Calculated properties

Zn4Al6S13 (I-43m, cubic) was studied in r2SCANh, where its volume equals 22.9 Å³ per atom.

Within DFT (r2SCAN), RbMgRu4AlAs3 (I4/mmm, tetragonal) is found to have an energy of formation of -0.41 eV per atom.

Experimentally, MnNi3 (Pm-3m) has an ordered moment of 3.2 μB (for Mn, ordered alloy) and a saturation magnetisation of 1.13 T (aged for maximum atomic ordering, approximate value). Within DFT (r2SCAN), L12 MnNi3 is found to have a largest atomic moment of 3.54 μB, a magnetisation of 1.45 T, a size of the spin polarisation at Fermi level of 30 % and a lead of parallel spins over the best other order of 115.1 meV per magnetic atom.

Within vdW-DF3-opt2, Rb3Sn2HO3 (P-3m1, trigonal) is found to have an energy of formation of -1.22 eV per atom.

Within the learned potential PET-MAD, at its own relaxed structure and not DFT's, LiZrPtZn (F-43m, cubic) is found to have a volume, as a learned potential alone relaxes it of 15.68 Å³ per atom, a formation energy, as a learned potential alone relaxes it of -0.737 eV per atom and an energy above rivals, as a learned potential alone relaxes it of -22 meV per atom.

Measurements on Pb7S2Br10 (hexagonal, P63/m) find a density of 6.76 g/cm³ (calculated from X-ray cell). Pb7S2Br10 (Pm, monoclinic) (no spin) was studied in DFT-PBE, where its density equals 5.82 g/cm³ and its cohesive energy equals 2.95 eV/atom.

Within DFT-PBE, AgCu2O4 (Pnnm, orthorhombic) is found to have a net moment of 0.00 μB per atom.

Mn15AlO24 (R-3, rhombohedral) was studied in r2SCAN+U, where its density equals 4.90 g/cm³ and its energy above competing phases equals 0 meV/atom.

aluminum metaborate (AlB3O6) (P-1, triclinic) was studied in DFT (r2SCAN), where its volume equals 9.5 Å³ per atom.

KTaS3 (Pna21, orthorhombic) was studied in r2SCAN+rVV10, where its volume equals 24.9 Å³ per atom.

PbTcO3 (Imma) was studied in DFT-PBEsol, where its largest atomic moment equals 1.18 μB, its magnetisation equals 0.00 T and its lead of parallel spins over the best other order equals -174 meV per magnetic atom.

CoRh (Pm-3m, cubic) was studied in DFT (r2SCAN), where its volume equals 12.9 Å³ per atom.

Within DFT (r2SCAN), Tl5Pd2F13 (Cmmm, orthorhombic) is found to have a largest atomic moment of 1.24 μB, a magnetisation of 0.00 T and a lead of parallel spins over the best other order of -329 meV per magnetic atom.

Within DFT (r2SCAN), Mg4Ir4GaP (C2, monoclinic) is found to have a volume of 17.3 Å³ per atom.

Within DFT (r2SCAN), Rb2CuScF6 (Fm-3m, cubic) is found to have an energy of formation of -3.16 eV per atom.

gamma-gallium was studied in DFT (r2SCAN), where its net moment equals 0.00 μB per atom.

Within DFT (r2SCAN), Th3O4NH (P3m1, trigonal) is found to have an energy of formation of -3.28 eV per atom.

Within r2SCAN+U, LiMnCl3 (P6322, hexagonal) is found to have a largest atomic moment of 4.51 μB, a magnetisation of 0.00 T and a lead of parallel spins over the best other order of -22.5 meV per magnetic atom.

Within r2SCAN+U, CoGeF8 (P21/c, monoclinic) is found to have a density of 3.81 g/cm³ and an energy above competing phases of 9 meV/atom.

Measurements on ZnCN2 (I-42d) find a volume of 13.16 Å³/atom (293 K, diffraction). zinc cyanamide (ZnCN2) (Cm, monoclinic) was studied in r2SCAN+D4, where its volume equals 12.1 Å³ per atom.

Ta5Si3C (P63/mcm) was studied in DFT (r2SCAN), where its density equals 12.79 g/cm³, its energy above competing phases equals 1 meV/atom, its cohesive energy equals 7.42 eV/atom and its states at Fermi level equals 0.41 per eV per atom.

Mn2SbI (P-6m2) was studied in r2SCAN+rVV10, where its volume equals 25.5 Å³ per atom.

LaRh2Te2 (P4/nmm, tetragonal) was studied in DFT (r2SCAN), where its volume equals 22.3 Å³ per atom.

NiFe3O6 (Cm, monoclinic) was studied in r2SCAN+U, where its computed band gap equals 0.35 eV.

MnHPO4·H2O (Ama2, orthorhombic) was studied in DFT-PBEsol, where its largest atomic moment equals 4.04 μB, its magnetisation equals 0.00 T and its lead of parallel spins over the best other order equals -32 meV per magnetic atom.

Within hybrid DFT (HSE06), LiHoSe2 (R-3m, rhombohedral) (remark: 4f levels left out) is found to have a computed band gap of 2.39 eV.

When CaMnO3 (Pnma) is measured, the band gap is 1.55 eV (onset of optical conductivity). Within PBEsol+DMFT at 600 K, paramagnetic, calcium manganite (CaMnO3) (Pnma, orthorhombic) (double counting: following, kelvin: 600) is found to have a gap of the paramagnet by DMFT of 1.8 eV, a paramagnet's largest lasting local moment along one axis by DMFT of 2.9 μB and a largest instantaneous local moment along one axis by DMFT of 3.13 μB.

Within DFT (r2SCAN), the (10-13) surface of Ta4GaC3 (P3m1) is found to have a surface energy of 1.97 J/m².

Rb2OsNbO6 (R-3m, rhombohedral) was studied in DFT (r2SCAN), where its volume equals 14.2 Å³ per atom.

W2OsB (P212121, orthorhombic) was studied in DFT-PBE, where its volume equals 13.0 Å³ per atom.

LiY2PS2 (P-3m1, trigonal) was studied in r2SCAN+rVV10, where its energy of formation equals -2.04 eV per atom.

Within DFT-PBE, LiMnCrCl6 (R3, rhombohedral) is found to have a largest atomic moment of 4.32 μB, a magnetisation of 0.12 T and a lead of parallel spins over the best other order of -26 meV per magnetic atom.